First-principles data

- orthorhombic Ta2NbCN2 [Amm2, orthorhombic], Zr incorporated on the Ta sublattice, 12.5% Zr doping: GGA-PBEsol lattice constant a 2.922 Å, lattice constant b 9.198 Å, lattice constant c 5.185 Å, mean distance from the doped site to its 6 nearest neighbours 2.228 Å, change in volume per atom 1.284 %
- tetragonal CaIn2Si2 [P4mm, tetragonal], La incorporated on the Ca sublattice, 25% La doping: r2SCAN+D4 density of states within about 0.4 eV of the Fermi level 0.163 states/eV per atom
- LiZrPt6 [P4/mmm]: GGA-PBE lattice constant a 3.993 Å, lattice constant c 7.815 Å, density 16.91 g/cm³, mean distance to the nearest neighbour 2.768 Å, mean distance from Li to its 12 nearest neighbours 2.774 Å
- monoclinic In3AlP4(010) surface [Cm, monoclinic], 10.3 Å thick layer: HSE06@PBE theoretical smallest direct gap 1.966 eV [measured: In3AlP4 (alloy, P63mc): band gap 2.05 eV (nanostructure, 300 K, cathodoluminescence)]
- tetragonal ZrH2, neutral B in an interstitial position, hydrogen-rich, 24 atoms/cell: PET-OMAD-S (machine-learned potential) formation energy 1.1 eV
- NASICON-type PbTi4P6O24, neutral Ti-site vacancy (site 2 of 2), 35-atom supercell: GGA-PBEsol mean outward shift of the defect site's first shell of neighbours 0.266 Å, largest shift of a host atom 0.548 Å
- orthorhombic W3MoSi8 [Pmmm, orthorhombic], Ge incorporated on the Si sublattice (next to 5 Si and 5 W), 1 out of 16: SevenNet-l3i5 (machine-learned potential) substitution energy 0.7 eV
- orthorhombic TiNiGe2(100) surface [Pmn2_1, orthorhombic], 3.9 Å thick layer: LDA density of states within about 0.2 eV of the Fermi level 0.646 states/eV per atom
- rhombohedral ScSbSeTe2 [R3m, rhombohedral], free-standing 2D crystal, 1-layer: LDA (remark: doubtful: it includes the strain energy of another functional's geometry) formation energy -0.7 eV per atom
- monoclinic Hf2Ta3NbC6 [Pm, monoclinic], neutral Hf antisite on the Ta site (site 3 of 3), 24-atom supercell: GGA-PBEsol density of states within about 0.4 eV of the Fermi level 0.269 states/eV per atom
- Sc2Te3 [R-3m], sheet, 3 layers: PBE+D3(BJ) cleavage energy 0.4 J/m²
- TiCu2Al [P4mm]: GGA-PBE volume 14 Å³ per atom [measured: TiCu2Al (Fm-3m): volume 13.66 Å³/atom (diffraction)]
- WC-type TaC [P-6m2]: GGA-PBEsol volume 11 Å³ per atom [measured: TaC (Fm-3m): volume 11.04 Å³/atom (diffraction)]
- monoclinic FeTi2S4(001) surface [C2/m, monoclinic], 10.0 Å thick layer: r2SCAN+rVV10 (remark: doubtful) density of states within about 0.2 eV of the Fermi level 0.446 states/eV per atom
- hexagonal RbSn2AsBr2 [P-6m2, hexagonal], S incorporated on the Br sublattice, 1 out of 8: r²SCAN (remark: doubtful: the moment doesn't fit the electron count, so bands are partly filled on this k-mesh) net spin moment of the cell 0.557 μB, largest spin moment on one atom 0.048 μB
- rhombohedral Ga5As2Sb3(11-20) surface [R3m, rhombohedral], 8.5 Å thick layer: GGA-PBEsol theoretical band gap 0.8 eV